Computed values

| Formula | Symmetry | Case | experimental value | Functional | Remark | Result |
|---|---|---|---|---|---|---|
| barium zirconium sulfide Ba3Zr2S7 | I4/mmm | - | volume = 26.55 Å³/atom (295 K, diffraction) | r²SCAN+rVV10 | - | mean atomic volume 26.6 Å³ per atom |
| chalcopyrite MgGeAs2 | - | - | - | HSEsol | - | magnetization M 0.00 μB per atom |
| niobium rhenium silicide NbReSi | Pnma | no spin | - | r²SCAN | - | density 11.19 g/cm^3; cohesive energy Ec 6.68 eV atom⁻¹; total density of states (TDOS) at EF 0.642 per eV per atom |
| LaMgAl4 intermetallic | P6/mmm | (10-13) slab | - | r²SCAN | - | specific surface energy 1.05 J m⁻² |
| Ca6Si2O | P21/c | point defect Al_i | - | the study of a defect (r²SCAN, against HSE06's band edges) | - | formation energy of the defect with the Fermi level at mid-gap, under growth conditions that favour it 2.43 eV; interstitial E_f at EF = Eg/2 (elemental chemical potential) 1.75 eV |
| cobalt gallium aluminum nitride CoGa7Al24N32 | Cm | - | - | r²SCAN | - | formation energy from the elements -1.34 eV atom⁻¹ |
| NpNi4Pt | F-43m | (110) surface | - | r²SCAN | - | specific surface energy 1.92 J m⁻² |
| NbSb3O8 | P1 | point defect Sn_Sb | - | the study of a defect (r²SCAN, against HSE06's band edges) | - | formation energy of the defect with the Fermi level at mid-gap, under growth conditions that favour it 1.59 eV |
| monoclinic TiBa2O4 | - | - | - | PBE0 | - | Eg (PBE0) 6.47 eV |
| MgTb32Po31 | Pm-3m | - | - | r²SCAN+rVV10 | 4f moments left out | magnetization M 0.00 μB per atom |
| barium palladium arsenide BaPdAs2 | Cmcm | (061) slab | - | r²SCAN | - | specific surface energy 0.66 J m⁻² |
| Ni2V4O9 | P-3c1 | (01-12) surface | - | r²SCAN+rVV10 | - | electron work function 4.37 eV |
| strontium molybdenum nitride Sr3MoN4 | Pbca | - | - | r²SCAN | - | formation energy from the elements -1.12 eV atom⁻¹ |
| pyrochlore Ti2Sm2O7 | - | - | - | r²SCAN | - | shear modulus 107 GPa; elastic modulus 274 GPa |
| CoPdSi | Pnma | (210) surface, slab: large | - | r²SCAN | - | H2O adsorption energy (r2SCAN) -0.54 eV; NH3 adsorption energy (r2SCAN) -0.91 eV; ΔEad(H2O) − ΔEad(NH3) from DFT with r²SCAN 0.373 eV |
| ZrHg2 | I4/mmm | - | - | r²SCAN | - | shear modulus 31 GPa; elastic modulus 84 GPa |
| Mn7GeN2 | Fm-3m | - | - | r²SCAN+rVV10 | - | max. atomic moment 3.92 μ_B; μ0M 0.32 T; Fermi-level spin polarization magnitude 9 %; E(lowest non-FM order) − E(FM) -84 meV per magnetic atom |
| silver hafnium telluride Ag2HfTe3 | C2/m | carriers: electrons | - | HSE06 with spin-orbit coupling where it matters, over all directions | - | me* 0.95 mₑ |
| C14 Laves phase Tc2Zr | - | (20-23) slab | - | GGA-PBEsol | - | specific surface energy 2.88 J m⁻² |
| bismuth iridium oxide Bi6IrO12 | R-3 | - | - | r²SCAN | - | formation energy from the elements -1.18 eV atom⁻¹ |
| silver nickel fluoride AgNiF3 | Cmcm | - | - | r²SCAN | - | strongest IR peak position 344 cm-1; integrated intensity of the strongest infrared band 273 km/mol per formula unit; ΣI_IR/V (all modes) 16.18 km/mol per Å³; relative contribution of the strongest band to the total infrared intensity 28 %; maximum phonon frequency ω_max at the Gamma point (no NAC) 486 cm-1 |
| tetragonal BaTiO3 | P4mm | - | formation enthalpy = -1659.8 kJ/mol (298 K) | r²SCAN | - | formation energy from the elements -3.42 eV atom⁻¹ |
| Ca2Nb3O8 | C2/m | (110) surface | - | r²SCAN | - | specific surface energy 0.67 J m⁻² |
| ZnBeO2 | I-42d | - | - | DD-r²SCANH with spin-orbit coupling | - | theoretical VBM–CBM gap 6.07 eV |
| La4Te3S | R-3m | (01-15) slab | - | r²SCAN | - | electron work function 2.80 eV |
| GdB2O5H | P21 | - | - | r²SCAN | - | formation energy from the elements -2.71 eV atom⁻¹ |
| barium vanadium oxide Ba2VO4 | P21/c | - | - | r²SCAN+U | - | mean atomic volume 17.3 Å³ per atom |
| scandium niobium aluminum boride Sc2NbAlB8 | P6/mmm | - | - | r²SCAN | - | bulk modulus B 219 GPa |
| alpha-TaBiO4 | - | - | - | r²SCAN | - | bulk modulus B 105 GPa |
| manganese chromium selenide Mn3CrSe6 | R-3 | - | - | r²SCAN | - | density 5.44 g/cm^3; E_compound − E_competing phases 42 meV/atom; cohesive energy Ec 3.60 eV atom⁻¹; total density of states (TDOS) at EF 0.36 per eV per atom |
| lead zirconium oxide Pb2Zr3O8 | C2/m | element: O, face: (1 0 0) | - | r²SCAN | - | surface oxygen vacancy formation energy 5.60 eV |
| Fe3Pt2 intermetallic | I4/mmm | - | - | r²SCAN | - | mean formation energy of a set of vacancies 1.44 eV |